PBE predicts that TiAl2 in I4/mmm, No. 139 has a density of states at the Fermi energy of 0.501 states/eV per atom and an average band velocity magnitude at E_F of 5.231 10⁵ m/s. PBE+D3 predicts that NaCl-type NaI has a calculated VBM–CBM gap of 3.94 eV. Experimentally, it has a band gap of 5.9 eV. LDA predicts that TlGaTi2S6 in Pmm2 (-1.6% biaxial strain in the (001) plane) has a volume of 22.1 A^3/atom. HSE06 gives wurtzite InAs a calculated VBM–CBM gap of 0.22 eV. As measured, InAs (wurtzite, P63mc) has a band gap of 0.48 eV (nanostructure, 10 K, polarized photocurrent spectroscopy). PET-OMat-S+D3(BJ) (machine-learned potential) predicts that In4SeS3 in P3m1, No. 156 has a single-crystal elastic constant C44 of 9.65 GPa and a ν (Hill average) of 0.282. PBE predicts that Ti2SiGe in Pmmm, No. 47 has a first-shell Si bond distance (max.) of 2.925 Å. LDA gives HgBi3 in Pm-3m, No. 221 a lattice parameter a of 4.824 Å, a ρ of 12.24 g/cc and an average nearest-neighbor distance ⟨d_NN⟩ of 3.411 Å. HSEsol gives YScAl2N4 in P2/m, No. 10 a calculated VBM–CBM gap of 1.62 eV. GFN1-xTB (tight binding) gives SnSi5 in I-4m2, No. 119 a minimum optical phonon frequency ω_min at the Γ point (imaginary modes negative) of 67.62 cm^-1. RPBE+D3 predicts that cubic CdS in F-43m, No. 216 (+1.5% (111) biaxial strain) has an electron band mass of 0.13 m_0. In experiments on unstrained CdS (P63mc), the electron mass is 0.2 m_e (at Γ). PET-OMAD-S+D3(BJ) (machine-learned potential) gives HgZnS2 in P3m1 (+1% biaxial strain in the (10-10) plane, other dimensions held) (remark: without LO-TO splitting) a highest Γ-point phonon frequency of 329 cm^-1. HSE06 predicts that HfZrTi2O8 in C2/m, No. 12 (+1% (100) biaxial strain) has a calculated minimum direct energy gap of 3.641 eV. LDA gives Mg2Sc2AlGaO8 in Pm, No. 6 (+0.8% strain applied along the [100] axis) a lattice parameter a of 5.659 Å, a b of 3.231 Å, a c-axis lattice parameter of 8.431 Å, a ρ of 4.016 g/cc, an average nearest-neighbor distance ⟨d_NN⟩ of 1.927 Å and a shortest Ga–neighbor distance in the first coordination shell of 1.893 Å. PBEsol gives zinc-blende SiGe in F-43m (+0.8% biaxial strain in the (110) plane) a volume of 21.5 A^3/atom. r2SCAN predicts that K2SrNiN6O12 in Fm-3, No. 202 (at a pressure of 3 GPa) has a magnetization M of 0.09 μB per atom. PBE gives GeSi2O6 in C2, No. 5 (+0.5% (001) biaxial strain) a volume of 13.8 A^3/atom. PBEsol gives murashkoite (FeP) (remark: not the ground state) a lattice parameter a of 5.096 Å, a b of 3.007 Å, a c-axis lattice parameter of 5.699 Å, a ρ of 6.603 g/cc, an average nearest-neighbor distance ⟨d_NN⟩ of 2.202 Å and a shortest Fe–neighbor distance in the first coordination shell of 2.202 Å. Experimentally, it has a = 5.79 Å (oP8, on the paper's own axes) and a density of 6.07 g/cm³ (MnP type, 298 K). Stillinger-Weber (force field) gives Cd4Se3Te in P3m1, No. 156 a volume of 29.2 A^3/atom. LDA gives Sc4AsN3 in Cm, No. 8 a volume of 16.0 A^3/atom. LDA predicts that Al2MnAg in P4/mmm, No. 123 has a magnetization M of 0.47 μB per atom. PBE predicts that InTaO4 in P2/c (on the lattice of GdTaO4) has a calculated minimum direct energy gap of 2.862 eV. LDA gives FeSi-type MnSi (-0.5% (001) biaxial strain) a magnetization M of 0.38 μB per atom. Experiment gives unstrained MnSi (cubic B20, P213) a saturation moment per atom of 0.2 μB (single crystal, SQUID magnetometry). PBE+U gives MgTiO3 in I4/mcm an average electronic part of the relative permittivity of 5.612, an orientationally averaged refractive index in the long-wavelength limit of 2.369 and a birefringence n_∥ − n_⊥ relative to the optic axis of 0.000. When MgTiO3 (geikielite (hexagonal), R-3) is measured, the refractive index is 2.19 (mean index). r2SCAN predicts that Rb6ClBr5 in C2/m, No. 12 (+1% (100) biaxial strain) has an electron band mass of 0.34 m_0.